DFT results

LiCd$_2$AlTe$_4$ in Pmn2$_1$ was studied in r2SCAN+rVV10 (remark: without LO-TO splitting), where its highest-frequency Γ mode without LO–TO splitting equals 328 cm⁻¹.
NaTiOF$_3$ in Cmc2$_1$ was studied in r2SCANh (remark: without LO-TO splitting), where its highest-frequency Γ mode without LO–TO splitting equals 968 cm⁻¹.
zircon-type HfSiO$_4$ was studied in r2SCAN meta-GGA (remark: without LO-TO splitting), where its highest-frequency Γ mode without LO–TO splitting equals 1026 cm⁻¹. In experiments on it, the highest zone-centre phonon is 1022 cm⁻¹ (powder, Raman spectroscopy).
ScAl$_{13}$N$_{14}$ in P3 was studied in r2SCAN meta-GGA (remark: without LO-TO splitting), where its highest-frequency Γ mode without LO–TO splitting equals 816 cm⁻¹.
Within r2SCAN meta-GGA, Ba$_2$Zn$_5$O$_7$ in Cmc2$_1$ (remark: without LO-TO splitting) is found to have a highest-frequency Γ mode without LO–TO splitting of 660 cm⁻¹.
CaCrP$_2$O$_7$ in P$\bar{1}$ was studied in PBEsol+U (remark: without LO-TO splitting), where its highest-frequency Γ mode without LO–TO splitting equals 1145 cm⁻¹.
Mg$_4$Si$_3$As$_6$Te in R3 was studied in r2SCANh (remark: without LO-TO splitting), where its highest-frequency Γ mode without LO–TO splitting equals 399 cm⁻¹.
Within B3LYP, KAlTi$_7$O$_{16}$ in Pm (remark: without LO-TO splitting) is found to have a highest-frequency Γ mode without LO–TO splitting of 807 cm⁻¹.
Within r2SCAN+U, NiTa$_2$O$_6$ in P321 (remark: without LO-TO splitting) is found to have a highest-frequency Γ mode without LO–TO splitting of 887 cm⁻¹.
NaTaNb$_2$O$_5$F$_6$ in C2/c was studied in r2SCANh (remark: without LO-TO splitting), where its highest-frequency Γ mode without LO–TO splitting equals 897 cm⁻¹.
Within r2SCAN meta-GGA, LaGaAlN$_3$ in Cc (remark: without LO-TO splitting) is found to have a highest-frequency Γ mode without LO–TO splitting of 739 cm⁻¹.
Within r2SCAN meta-GGA, Cs$_3$Nb$_2$SbO$_6$F$_6$ in P2/c (remark: without LO-TO splitting) is found to have a highest-frequency Γ mode without LO–TO splitting of 916 cm⁻¹.
Within r2SCAN meta-GGA, BaGa$_2$O$_4$ in P2$_1$ (remark: without LO-TO splitting) is found to have a highest-frequency Γ mode without LO–TO splitting of 785 cm⁻¹.
Within r2SCAN meta-GGA, CuAl$_4$O$_8$H$_3$ in R$\bar{3}$m (remark: without LO-TO splitting) is found to have a highest-frequency Γ mode without LO–TO splitting of 1980 cm⁻¹.
Within r2SCAN meta-GGA, Li$_4$Zr$_3$S$_8$ in R$\bar{3}$m (remark: without LO-TO splitting) is found to have a highest-frequency Γ mode without LO–TO splitting of 459 cm⁻¹.
Within r2SCANh, Zn4Te3S in Pmn21 (remark: without LO-TO splitting) is found to have a highest-frequency Γ mode without LO–TO splitting of 293 cm⁻¹.